Computed values

crystal	symmetry	measured	theory	remark	result
Mg1 Pb1 S2	P3m1	-	MACE-MPA-0 (machine-learned potential)	-	elastic constant C11 52.85 GPa; elastic constant C12 27.31 GPa; elastic constant C13 25.04 GPa; elastic constant C33 71.20 GPa; elastic constant C44 -2.90 GPa
nickel germanide (NiGe)	Pm-3m	-	MACE-MPA-0 (machine-learned potential)	-	elastic constant C11 133.7 GPa; elastic constant C12 109.4 GPa; elastic constant C44 -9.33 GPa
Fe4 P1	Pm-3m	-	PET-OMat-S (machine-learned potential)	-	elastic constant C11 240.5 GPa; elastic constant C12 16.49 GPa; elastic constant C44 -21.67 GPa
Pb1 Pd5 Si1	R3m	-	SevenNet-l3i5 (machine-learned potential)	-	elastic constant C11 135.8 GPa; elastic constant C12 159.3 GPa; elastic constant C13 83.03 GPa; elastic constant C33 162.8 GPa; elastic constant C44 18.53 GPa
La2 O6 Sc1 Y1	P3m1	-	DFT-PBEsol	doubtful: the cell is unstable against strain in DFT	elastic constant C11 195.3 GPa; elastic constant C12 170.3 GPa; elastic constant C13 106.4 GPa; elastic constant C33 148.0 GPa; elastic constant C44 73.57 GPa
Ba2 Nb1 Se6 Ti1	P-3m1	-	SevenNet-0 (machine-learned potential)	-	elastic constant C11 45.69 GPa; elastic constant C12 26.05 GPa; elastic constant C13 20.94 GPa; elastic constant C33 61.93 GPa; elastic constant C44 -1.75 GPa
Au1 C2 Ga1 O6	R-3	-	PET-OMat-S (machine-learned potential)	-	elastic constant C11 163.8 GPa; elastic constant C12 82.74 GPa; elastic constant C13 59.84 GPa; elastic constant C33 104.3 GPa; elastic constant C44 -10.04 GPa
Al6 La1	Pm-3m	-	MACE-MPA-0 (machine-learned potential)	doubtful: the cell is unstable against strain in DFT	elastic constant C11 57.97 GPa; elastic constant C12 25.32 GPa; elastic constant C44 -35.21 GPa
Br2 O5 Sr3 V2	I4/mmm	-	MACE-MPA-0 (machine-learned potential)	doubtful: it relaxed to a cell whose proportions differ from the given one's by over 8%	elastic constant C11 108.3 GPa; elastic constant C12 68.16 GPa; elastic constant C13 8.07 GPa; elastic constant C33 17.31 GPa; elastic constant C44 0.22 GPa
HfSi5C6	P3m1	-	DFT-PBEsol	doubtful: the cell is unstable against strain in DFT	elastic constant C11 404.5 GPa; elastic constant C12 112.5 GPa; elastic constant C13 79.92 GPa; elastic constant C33 469.4 GPa; elastic constant C44 -2178 GPa
Co1 Ti2	Fm-3m	-	MACE-MPA-0 (machine-learned potential)	-	elastic constant C11 212.7 GPa; elastic constant C12 87.89 GPa; elastic constant C44 0.01 GPa
Cu2 Pt3	P-3m1	-	SevenNet-0 (machine-learned potential)	-	elastic constant C11 186.0 GPa; elastic constant C12 181.5 GPa; elastic constant C13 133.0 GPa; elastic constant C33 253.7 GPa; elastic constant C44 15.47 GPa
Al5 Cu1 Ta1 W1	P4/mmm	-	SevenNet-l3i5 (machine-learned potential)	-	elastic constant C11 169.2 GPa; elastic constant C12 172.4 GPa; elastic constant C13 92.64 GPa; elastic constant C33 228.8 GPa; elastic constant C44 55.42 GPa
cadmium(II) chloride (CdCl2)	P42/nmc	-	PBE+D3(BJ)	doubtful: the cell is unstable against strain in DFT	elastic constant C11 42.37 GPa; elastic constant C12 50.22 GPa; elastic constant C13 23.52 GPa; elastic constant C33 19.81 GPa; elastic constant C44 -0.11 GPa
Cr1 N2 Ta1	R-3m	-	MACE-MPA-0 (machine-learned potential)	-	elastic constant C11 388.6 GPa; elastic constant C12 237.8 GPa; elastic constant C13 247.8 GPa; elastic constant C33 315.7 GPa; elastic constant C44 105.2 GPa
TaGe	F-43m	-	SevenNet-0 (machine-learned potential)	-	elastic constant C11 52.08 GPa; elastic constant C12 91.55 GPa; elastic constant C44 -58.94 GPa
H6 O6 Sc1 Y1	P-6	-	DFT-PBEsol	doubtful: the cell is unstable against strain in DFT	elastic constant C11 99.38 GPa; elastic constant C12 56.23 GPa; elastic constant C13 72.53 GPa; elastic constant C33 196.3 GPa; elastic constant C44 -27.77 GPa
RbCuCrN2	P-4m2	-	PET-OMat-S (machine-learned potential)	-	elastic constant C11 116.7 GPa; elastic constant C12 42.45 GPa; elastic constant C13 24.67 GPa; elastic constant C33 111.4 GPa; elastic constant C44 -11.94 GPa
RbNaSe	F-43m	-	DFT-r2SCAN	-	elastic constant C11 32.67 GPa; elastic constant C12 11.61 GPa; elastic constant C44 -1.61 GPa
Ba1 S3 Sn1	P63/mmc	-	MACE-MPA-0 (machine-learned potential)	doubtful: the cell is unstable against strain in DFT	elastic constant C11 75.85 GPa; elastic constant C12 36.80 GPa; elastic constant C13 13.45 GPa; elastic constant C33 103.3 GPa; elastic constant C44 -31.45 GPa
Cl4 F2 Li3 Sc1	I4/mmm	-	PET-MAD-S 1.6 (machine-learned potential)	-	elastic constant C11 47.44 GPa; elastic constant C12 6.34 GPa; elastic constant C13 11.97 GPa; elastic constant C33 115.1 GPa; elastic constant C44 -17.87 GPa
Rh3Cu3Ni2	R-3m	-	SevenNet-l3i5 (machine-learned potential)	-	elastic constant C11 277.0 GPa; elastic constant C12 156.7 GPa; elastic constant C13 111.7 GPa; elastic constant C33 296.7 GPa; elastic constant C44 26.87 GPa
V3Al	Pm-3n	-	DFT-PBEsol	doubtful: the cell is unstable against strain in DFT	elastic constant C11 -233.6 GPa; elastic constant C12 378.1 GPa; elastic constant C44 -208.4 GPa
Cl1 Cu1 P1 Sb1	P3m1	-	MACE-MPA-0+D3(BJ) (machine-learned potential)	-	elastic constant C11 64.94 GPa; elastic constant C12 34.41 GPa; elastic constant C13 32.92 GPa; elastic constant C33 106.7 GPa; elastic constant C44 4.86 GPa
Ge1 In2 Li1	F-43m	-	DFT-PBE	-	elastic constant C11 26.34 GPa; elastic constant C12 42.36 GPa; elastic constant C44 3.42 GPa
Ag1 Al1 Cu2 Li4	R-3m	-	MACE-MPA-0 (machine-learned potential)	-	elastic constant C11 85.89 GPa; elastic constant C12 33.62 GPa; elastic constant C13 17.46 GPa; elastic constant C33 91.47 GPa; elastic constant C44 12.31 GPa
Ge1 N2 Sr1	P4/nmm	-	AM05	-	elastic constant C11 153.3 GPa; elastic constant C12 170.9 GPa; elastic constant C13 55.66 GPa; elastic constant C33 194.9 GPa; elastic constant C44 59.08 GPa
Ag3 Bi2 In3 N2	P4mm	-	PET-OMat-S (machine-learned potential)	-	elastic constant C11 21.77 GPa; elastic constant C12 94.90 GPa; elastic constant C13 41.39 GPa; elastic constant C33 47.49 GPa; elastic constant C44 9.94 GPa
Cl1 V1	Fm-3m	-	DFT-r2SCAN	not the ground state; doubtful	elastic constant C11 47.61 GPa
Pt	Fm-3m	C11 346.7 GPa (single crystal, 300 K), C12 251 GPa (fcc), C44 73.4 GPa (single crystal, 300 K, inelastic X-ray scattering)	GFN1-xTB (tight binding)	-	elastic constant C11 197.7 GPa; elastic constant C12 192.5 GPa; elastic constant C44 -33.35 GPa
B2 NbRu	Pm-3m	-	DFT-PBE	doubtful: the cell is unstable against strain in DFT	elastic constant C11 139.7 GPa; elastic constant C12 284.6 GPa; elastic constant C44 68.88 GPa
LuMg3	Pm-3m	-	PET-OMAD-S (machine-learned potential)	-	elastic constant C11 24.55 GPa; elastic constant C12 31.30 GPa; elastic constant C44 35.40 GPa